Task: estimate the MACE-MPA-0 (machine-learned potential) result for Lu2O3 (Cmcm, No. 63).
Answer: V/N 13 Å³ per atom
Measurements on Lu2O3 (I213) find a volume of 13.94 Å³/atom (diffraction).

Q: What does vdW-DF3-opt1 give for Li2TeCl6 (P-31c)?
A: The conduction-band effective mass is 1.37 m_0.

Task: estimate the optB86b-vdW result for Ti2Ga (Cmcm, No. 63) (remark: doubtful: the average over energy may be far from the value at the Fermi level itself, and can even change the other way).
Answer: N(E) within ~0.2 eV of EF 1.039 states/eV per atom

Task: estimate the r²SCAN result for YSc2As3 (I4/mmm, No. 139).
Answer: formation energy per atom -1.7 eV per atom

Task: estimate the sX-LDA result for InAl4PSb4 (R3m, No. 160).
Answer: calculated Eg 0.0 eV

Q: What does rMS-RPBEl give for Pb2FeTaO6 (P4/mmm, No. 123) (remark: not the ground state)?
A: The formation energy per atom is -1.6 eV per atom.

Task: estimate the optB86b-vdW result for SiO2 (P6322, No. 182).
Answer: conduction-band effective mass 0.56 m_0
Measurements on SiO2 (amorphous) find an electron mass of 0.5 m_e (film, tunnelling effective mass, thermally grown thin oxide, Fowler-Nordheim tunnelling).

Q: What does BLYP give for YInRu2O7 (Imma) (remark: not the ground state)?
A: The net magnetization is 0.3 μB per atom.

Task: estimate the r²SCAN result for MgV2O5 (Cmcm, No. 63) (at 12 GPa).
Answer: conduction-band effective mass 2.37 m_0

Q: What does HSE06 give for Na2PtS2 (Immm, No. 71) (+0.8% uniaxial strain along [010])?
A: The a is 3.513 Å, the cell length b is 6.764 Å, the c-axis length is 8.480 Å, the ρ is 5.030 g/cm^3, the average nearest-neighbour interatomic distance is 2.605 Å and the shortest Pt–X distance (X in the first shell) is 2.349 Å.

Q: What does vdW-DF-cx give for Pb6Se5Te (P-3m1, No. 164) (remark: doubtful)?
A: The conduction-band effective mass is 0.13 m_0.

Q: What does GW (G0W0@HSE06) give for Ga3AlN3P (R3m, No. 160) (-0.5% biaxial strain in the (0001) plane)?
A: The calculated Eg is 1.3 eV.

Q: What does r²SCAN give for CsRbLa2O4 (P-6m2, No. 187) (-3% uniaxial strain along [1-100])?
A: The median optical excitation energy is 9.057 eV, the strain energy per atom is 7.617 meV/atom and the axial stress under uniaxial loading (tensile positive) is -3.836 GPa.

Task: estimate the PET-MAD-S 1.6 (machine-learned potential) result for MoIr3Al2 (P4/mmm, No. 123).
Answer: formation energy per atom -0.7 eV per atom

Q: What does LDA give for CuGeSiP3 (Cm, No. 8) (Cm order with 57% unlike pairs) (remark: doubtful: it includes the strain energy of another functional's geometry)?
A: The formation energy per atom is -0.1 eV per atom.

Task: estimate the GGA-PBEsol result for FeN (F-43m, No. 216) (on the lattice of ZnN).
Answer: incompressibility 86 GPa
When unstrained FeN (P63/mmc) is measured, the bulk modulus is 198 GPa (synchrotron powder XRD in a diamond anvil cell).